Calculations on O9PbV4 (space group P4/n) with r²SCAN+U yield a bulk modulus B_0 of 50 GPa. With r²SCAN, we obtain for a (110) slab of Fe8Ga (space group I4/mmm) (remark: on the Fe side of (110), with the saddle 0.31 eV below the gas) a dissociative adsorption barrier of gas-phase H2 (r2SCAN) of 0 eV. With r²SCAN, we obtain for the (101) surface of Ca4CrN4 (space group Pnma) (no spin) a surface energy of 0.81 J m-2. In experiments on Ca3(PO4)2 (beta, R3c), the formation enthalpy is -4120.8 kJ/mol (298.15 K). With r²SCAN, we obtain for Ca3(PO4)2 (space group R-3m) (no spin) a formation energy of -3.12 eV/atom. With r²SCAN+rVV10, we obtain for O6Sc2Sr3 (space group I4/mmm) a formation energy of -3.44 eV/atom. Calculations on Cd8Mg8O15Te (space group P1) with r²SCANh yield a magnetic moment per atom of 0.00 μ_B/atom. Calculations on a (101) slab of Ge2NiZr (space group P4/nmm) (no spin) with PBEsol yield a WF of 4.75 eV. Calculations on Mg_{In} in Ag2In2SSe3 (space group C2) with the study of a defect (r²SCAN+rVV10, against HSE06's band edges) yield a ΔH_f of the defect at E_F = E_VBM + E_g/2 in its most favorable growth limit of 0.77 eV. With r²SCAN, we obtain for Hg2Li6O (space group Fm-3m) a bulk modulus B_0 of 28 GPa. Calculations on Sb_{S} in Ag2Al2SSe3 (space group C2) with the study of a defect (r²SCAN, against HSE06's band edges) yield a ΔH_f of the defect at E_F = E_VBM + E_g/2 in its most favorable growth limit of 1.65 eV and a defect formation energy at mid-gap on the lowest-energy site under the most favorable growth conditions of 1.65 eV. With r²SCAN+U, we obtain for Ca2MnZrO6 (space group P21/c) a shear modulus of 101 GPa and a Young's modulus of 256 GPa. With r²SCAN with independent particles and HSE06's gap, at long wavelengths, we obtain for chalcopyrite As2BeSn (gap: HSE06, wavelength: 589, thickness: 500) an independent-particle refractive index in the long-wavelength limit of 3.29 and a Δn(ω→0) in the IPA of 0.158. With r²SCAN+rVV10, we obtain for LaGeSe3 (space group P21/c) a ρ_calc of 5.60 g/cc, an energy above the convex hull of competing phases of 1 meV/atom and an energy of cohesion of 4.61 eV/atom. Calculations on a (10-11) slab of magnesium metasilicate ilmenite with r²SCAN yield a surface energy of 1.28 J m-2. With r²SCAN+rVV10, we obtain for InGeTe (space group R-3m) a shear modulus of 19 GPa and a Young's modulus of 46 GPa. Calculations on Mo4Na4O16Th (space group I41/a) with r²SCAN yield a shear modulus of 20 GPa and a Young's modulus of 52 GPa. Measurements on GaN5O14 (C2) find a volume of 12.78 Å³/atom (173 K, diffraction). With HSE06+D3, we obtain for GaN5O14 (space group I-4) a mean atomic volume of 13.1 Å³ per atom. Calculations on Cd2MnO4 (space group Pbam) with r²SCAN+rVV10 yield a ρ_calc of 7.20 g/cc, an energy above the convex hull of competing phases of 28 meV/atom and an energy of cohesion of 4.13 eV/atom. With r²SCAN, we obtain for a (211) slab of OsV2W (space group Fm-3m) a surface energy of 3.53 J m-2. Calculations on N10Si7Sr (space group Pc) with r²SCAN+rVV10 yield a bulk modulus B_0 of 166 GPa. Calculations on BiO3Zn (space group R3) with r²SCAN+rVV10 yield a calculated energy band gap of 0.80 eV. With r²SCAN, we obtain for La2O4SeSi (space group Pbcm) a mean atomic volume of 16.2 Å³ per atom. Calculations on Li3Pd (space group Fm-3m) with r²SCAN yield a shear modulus of 14 GPa and a Young's modulus of 38 GPa. With r²SCAN, we obtain for Sr2ZnP2 (space group Ibam) a shear modulus of 30 GPa and a Young's modulus of 77 GPa. With HSE06, we obtain for Cd3MgS4 (space group Pmn21) a mean atomic volume of 24.7 Å³ per atom. Calculations on orthorhombic perovskite bismuth indate (space group Pna21) with DD-RSH-CAM with spin-orbit coupling yield a calculated energy band gap of 4.40 eV. Calculations on Li6SnTl (space group R-3m) with r²SCAN+rVV10 yield a ρ_calc of 4.25 g/cc, an energy above the convex hull of competing phases of 12 meV/atom, an energy of cohesion of 2.28 eV/atom and a density of states at the Fermi energy of 0.33 per eV per atom. With r²SCAN+rVV10, we obtain for CsO6SbTe (space group Imma) a magnetic moment per atom of 0.00 μ_B/atom. Calculations on AgInSe3Zn (space group Cm) with HSE06 yield a hole Fermi surface complexity factor (HSE06) of 4.5, a smallest principal hole effective mass (HSE06) of 0.24 m_e, a smallest HSE06 direct gap between the top two valence bands near the band edge of 0.35 eV, an assured p-type complexity factor at the HSE06 level of 3.3 and an assured hole density-of-states effective mass (HSE06) of 1.18 m_e. Calculations on palladium thiophosphate (Pd3P2S8) (space group P-3m1) (start: r²SCAN) with G0W0 from r²SCAN yield a minimum direct gap from r²SCAN-based G₀W₀ of 2.76 eV and a G₀W₀/r²SCAN gap difference E_g(direct) − E_g(fundamental) of 0.13 eV. Calculations on V_{O}^{0} in AgLiO (space group I4/mmm) with HSE06 yield a ΔM_tot per vacancy of 0.00 μ_B. Calculations on a (211) slab of MoOsTa2 (space group Fm-3m) with r²SCAN yield a WF of 3.99 eV.